DFT results

## TiMn2O6 in P4_2/mnm
DFT-r2SCAN results
maximum local moment m_max: 2.41 μB
magnetisation μ_0M: 0.00 T
energetic preference for ferromagnetism over the lowest-lying alternative ordering: -34 meV per magnetic atom

## CoYC in P4_2/mmc, (001)-oriented surface
DFT-r2SCAN results
work function: 1.97 eV

## IrTe3 in P2_1/c, (100)-oriented surface
r2SCAN+rVV10 results
surface formation energy: 0.18 J/m^2

## Ti2YLaO5S2 in I4mm
DFT-r2SCAN results
remark: without LO-TO splitting
highest optical phonon frequency at Γ: 887 cm^-1

## AlRu2P in P2_1
DFT-r2SCAN results
volume: 13.4 Å³/atom

## WO3 in P21/c
DFT-r2SCAN results
r2SCAN electronic dielectric constant: 5.35
experiment: WO3 (phase not stated): electronic permittivity 5 (298 K, evaporated film)

## ScAl7As in P4/nmm
DFT-r2SCAN results
formation energy per atom: -0.25 eV atom⁻¹

## MgVO2 in P4/mmm
r2SCAN+U results
volume: 9.8 Å³/atom

## Pd2Ba3S in Cmmm
DFT-r2SCAN results
calculated density: 5.64 g/cm^3
E_coh: 4.03 eV atom⁻¹
DOS at the Fermi level: 0.17 per eV per atom

## Sc4SiB4S in P-6m2, (11-28)-oriented surface
DFT-r2SCAN results
work function: 3.20 eV

## Be3CrN4 in P-43m, start: r²SCAN
G0W0 from r2SCAN results
lowest direct QP gap from one-shot GW starting from r2SCAN: 3.08 eV
difference between the direct and fundamental band gaps (G0W0 from r2SCAN): 0.17 eV

## SrZnBiH in P3m1, (01-12) surface
DFT-r2SCAN results
remark: perhaps lowered by a distortion
surface formation energy: 0.69 J/m^2

## Be31ZnO32 in P-4m2
Boltzmann equation in r2SCAN results
highest-to-lowest directional ratio of lattice thermal conductivity κ_l at 300 K obtained by solving the BTE with r2SCAN force constants: 2.10
κ_lat along the lowest-conductivity axis (T = 300 K, r²SCAN): 76.9 W/m·K
average phonon linewidth-to-frequency ratio at 300 K from the Boltzmann transport equation with r2SCAN: 0.21 %
directionally averaged lattice thermal conductivity κ_L at 300 K from the r2SCAN phonon BTE: 105.07 W/m·K

## TaTiBaRbO6 in R3m
DFT-r2SCAN results
magnetic moment per atom: 0.00 μ_B/atom

## HgLiAsS4 in I-4
r2SCAN+rVV10 results
magnetic moment per atom: 0.00 μ_B/atom

## Mn4GeSi3 in Pm
DFT-r2SCAN results
magnetic moment per atom: 0.00 μ_B/atom

## NbZrB4 in P6/mmm
DFT-r2SCAN results
r2SCAN resistivity of a square wire of width 8 nm at 300 K: 16.4 μΩ cm

## AlCu4Li2Si in P4/mmm
DFT-r2SCAN results
calculated density: 5.60 g/cm^3
energy above the convex hull of competing phases: 27 meV/atom
E_coh: 3.59 eV atom⁻¹
DOS at the Fermi level: 0.24 per eV per atom

## half-Heusler PtScSb in F-43m
DFT-PBEsol results
magnetic moment per atom: 0.00 μ_B/atom

## MnWB2 in Amm2
DFT-r2SCAN results
calculated energy gap: 0.00 eV

## aluminum antimonide in P6_3mc
DFT-r2SCAN results
r2SCAN electronic dielectric constant: 10.13
experiment: AlSb (F-43m): electronic permittivity 10.24

## ruthenium carbide in F-43m
G0W0 with the Wannier-Mott model (from r2SCAN) results
remark: estimated for the indirect exciton, with the direct one at 1.13 eV, and with the binding by the Wannier-Mott model
calculated optical gap E_opt from G_0W_0 plus the Bethe-Salpeter equation: 0.77 eV

## ZnY4S3 in I4/mmm
DFT-r2SCAN results
hyperbolic window width ΔE: 0.00 eV
C* (CIE L*C*h): 7
lightness in CIE L*a*b* colour space: 69
a* (redness/greenness): 4
color coordinate b*: 6
lowest principal plasma energy: 2.42 eV

## C40 tantalum disilicide in P6_422, (11-20)-oriented surface
DFT-r2SCAN results
work function: 4.29 eV
experiment: TaSi2 (P6222): work function 4.71 eV (298 K)

## orthorhombic silicon disulfide in Ibam, (010)-oriented surface
r2SCAN+rVV10 results
surface formation energy: 0.11 J/m^2

## Rh5Si3 in Pbam, (041) surface
DFT-r2SCAN results
surface formation energy: 1.97 J/m^2

## Zn2Te7O16 in C2
DFT-HSE06 results
calculated min. direct gap: 4.43 eV
calculated band gap with SOC: 4.28 eV
calculated density: 4.99 g/cm^3
energy above the convex hull of competing phases: 66 meV/atom

## Ca6CBi2 in Fm-3m, temperature: 300
Boltzmann equation in PBEsol results
remark: without scattering by electrons
PBEsol-BTE ⟨κ_lat⟩ at 300 K: 2.36 W/m·K
PBEsol Boltzmann-transport lattice thermal conductivity κ_l along the lowest-κ direction at 300 K: 2.36 W/m·K
lattice thermal conductivity anisotropy κ_max/κ_min at 300 K (PBEsol, BTE): 1.00

## CuTlO in I4_1/a
r2SCAN+U results
calculated min. direct gap: 0.97 eV
calculated band gap with SOC: 0.76 eV

## Bi2Sn2Sr7 in R-3m, temperature: 900, bands: hse06
Boltzmann transport with scattering in proportion to the density of states (r2SCAN's bands fitted to HSE06's, with spin-orbit coupling) results
thermopower of the undoped material at 900 K with DOS-proportional scattering: -563 uV/K

## BiSnPt2CaLi3 in P-4m2
DFT-r2SCAN results
principal plasma energy ratio ħω_p,mid/ħω_p,max: 1
solar absorption efficiency of a flat surface: 49 %
T_vis (daylight, 10 nm thick film): 53 %
localized surface plasmon resonance quality factor −ε_1/ε_2 at 633 nm: 0.00
power reflection coefficient at 633 nm: 28 %
difference in reflectivity between polarization directions at a wavelength of 633 nm: 8 points

## YCa3Te4 in P4/mmm
isotropic Eliashberg theory in r2SCAN results
r2SCAN superconducting transition temperature from isotropic Eliashberg theory: 0.0 K